Computed values

Compound, Space group, Case, Functional, Atomic volume [Å³ per atom], experiment
Hf2N2O, "P2/c, no. 13", -, DFT (PBEsol), 12.2, -
ZrSn3S8, "R-3m, no. 166", -, DFT (LDA), 22.2, -
ordered Sc0.5Ga0.5N, "P3m1, no. 156", at 3 GPa, DFT (LDA), 12.3, -
ilmenite-type MgGeO3, R-3, at 3 GPa, rigid-ion Morse (force field), 9.8, MgGeO3 (R-3) at ambient pressure: volume 9.67 Å³/atom (diffraction)
LiPtAgGa, "F-43m, no. 216", -, TPSS, 15.1, -
Cu2AlInTe4, "I-4, no. 82", -, DFT (r2SCAN), 28.8, -
ordered Zr0.75Hf0.25O2, "R-3m, no. 166", -, revPBE, 11.3, -
cubic PbZrO3, Pm-3m, -, PET-MAD-S 1.6 (machine-learned potential), 14.4, "PbZrO3 (Pbam): volume 14.27 Å³/atom (100 K, diffraction)"